Simulation summary

formula; symmetry; case; method; remark; result; expt.
W2Co2Ni3; Cmmm, No. 65; -; EAM (force field); without LO-TO splitting; highest zone-center phonon frequency 318 cm⁻¹; -
K2CdGe; Cmcm, No. 63; -; MVS; -; mean electron effective mass 0.57 electron masses; -
ZrRuIr2; P4/mmm, No. 123; -; vdW-DF3-opt2; -; "density of states within about 0.2 eV of the Fermi level 1.057 states/eV per atom; mean Fermi velocity 4.285 10⁵ m/s"; -
SrMg4O5; C2/m; +4.5% biaxial strain in the (001) plane; r²SCAN; -; "hole mass (harmonic mean over directions) 0.932 m_e; mean in-plane stress, positive in tension 7.952 GPa"; -
ScInS2; P6_3/mmc, No. 194; +0.5% biaxial strain parallel to (10-10); GGA-PBEsol; doubtful: the gap is so narrow that the bands may be inverted; hole mass (harmonic mean over directions) 0.257 m_e; -
rhombohedral tetraaluminium tricarbide; -; -; GGA-PBEsol; -; "elastic constant C33 371.2 GPa; elastic constant C44 105.2 GPa; Poisson's ratio (Hill average) 0.220; longitudinal speed of sound in a polycrystal 10.34 km/s; transverse speed of sound in a polycrystal 6.199 km/s; elastic Debye temperature 904.9 K"; -
In6PBi2Sb3; Cm; +3% uniaxial strain along [001], other dimensions held; GGA-PBEsol; -; "density of states within about 0.4 eV of the Fermi level 0.113 states/eV per atom; energy relative to the unstrained cell 6.132 meV/atom; uniaxial stress, positive in tension 1.917 GPa"; -
In6AlSb7; R3m; -; GGA-PBEsol; -; theoretical band gap 0.00 eV; -
anticotunnite dilithium oxide; -; +1.5% biaxial strain parallel to (100); AM05; -; mean electron effective mass 0.75 electron masses; -
Nb5Pd2; I4/mmm, No. 139; -; MACE-MPA-0 (machine-learned potential); -; bulk modulus 185 GPa; -
Zr4Ir4Si3Ge; Pm, No. 6; uniaxially strained by -4.5% along [100]; HSE; -; "density of states within about 0.4 eV of the Fermi level 0.427 states/eV per atom; energy relative to the unstrained cell 29.54 meV/atom; uniaxial stress, positive in tension -12.98 GPa"; -
Hf3TiO2; C2/m; -; r²SCAN+D3(BJ); -; density of states within about 0.4 eV of the Fermi level 0.376 states/eV per atom; -
BaSbSe2F; P2_1/c, No. 14; -; r²SCAN+D3(BJ); -; mean electron effective mass 0.45 electron masses; -
In2VCl5Br; I4mm, No. 107; -; PET-OMat-S (machine-learned potential); without LO-TO splitting; highest zone-center phonon frequency 304 cm⁻¹; -
SnSe3; P4/nmm, No. 129; -; GGA-PBEsol; doubtful: it relaxed to a cell whose proportions differ from the given one's by over 8%; volume 24.3 Å³ per atom; -
Ba5SrLa2Cd8; I4/mmm, No. 139; -; HSE12; -; theoretical band gap 0.00 eV; -
Ti4W5; I4/mmm, No. 139; under uniaxial strain of +3.6% in the [100] direction, other dimensions fixed; r²SCAN; -; "density of states within about 0.2 eV of the Fermi level 1.166 states/eV per atom; energy relative to the unstrained cell 17.27 meV/atom; uniaxial stress, positive in tension 9.290 GPa"; -
Y2NiAl4Ge2; I4/mmm, No. 139; (110) biaxial strain, ε∥ = -3.6%, ε⊥ = 0; r²SCAN; -; "mean distance to the nearest neighbour 2.550 Å; shortest distance from Al to its first shell of neighbours 2.389 Å; longest distance from Al to its first shell of neighbours 3.000 Å"; -
PSe2; R-3m, No. 166; -; DFT-LDA; doubtful: it includes the strain energy of another functional's geometry; formation energy -0.04 eV per atom; -
Cr2FeNi3; P4/mmm; -; HSE; -; theoretical band gap 0.00 eV; -
VMnSe5; P21/m; on the lattice of NbMnSe5; rVV10; -; theoretical band gap 0.00 eV; -
TiAg5; P4/mmm, No. 123; -; r²SCAN; -; volume 17.3 Å³ per atom; -
Co3CuAl4; P4/mmm, No. 123; -; revTPSS; -; density of states within about 0.2 eV of the Fermi level 0.373 states/eV per atom; -
LiAg2TlSe2; P-3m1; -; PET-OMat-S (machine-learned potential); -; lowest optical phonon at the zone centre (negative if imaginary) 25.34 cm⁻¹; -
Ba2HfSe4; P2_1/m, No. 11; under +2.25% shear between [100] and [010]; HSE; -; theoretical band gap 3.00 eV; -
COS (carbonyl sulphide); R3m, No. 160; -; HSE06+D3; -; volume 22.9 Å³ per atom; -
Ba2In2O5 (barium indium oxide); C2/m, No. 12; -; vdW-DF2; doubtful: it includes the strain energy of another functional's geometry; formation energy -2.25 eV per atom; -
LuScGa2O6; P-3, No. 147; -; MACE-MPA-0 (machine-learned potential); -; "shear modulus (Hill average) 80.54 GPa; Young's modulus (Hill average) 208.0 GPa; elastic constant C11 240.1 GPa; elastic constant C12 114.9 GPa; elastic constant C13 126.0 GPa; elastic constant C33 288.8 GPa"; -
TlSrF3; Pm-3m, No. 221; fixed TlYbF3 cell; r²SCAN; -; "onset of strong absorption (10 per μm) 5.027 eV; reflectance at 589 nm 8.105 %; refractive index at 589 nm 1.796; extinction coefficient at 589 nm 0.000; refractive index at 193 nm 2.232; extinction coefficient at 193 nm 0.846"; -
hexagonal hafnium diboride; -; uniaxially strained by +1% along [1-100]; r²SCAN; -; volume 9.9 Å³ per atom; unstrained HfB2 (P6/mmm): volume 9.90 Å³/atom (diffraction)
C8H28F6N2O4V2; P-1, No. 2; 2 GPa; DD-r²SCANH; -; largest spin moment on one atom 1.097 μB; -
B3 beryllium telluride; -; -; LDA+SOC; -; hole mass (harmonic mean over directions) 0.248 m_e; -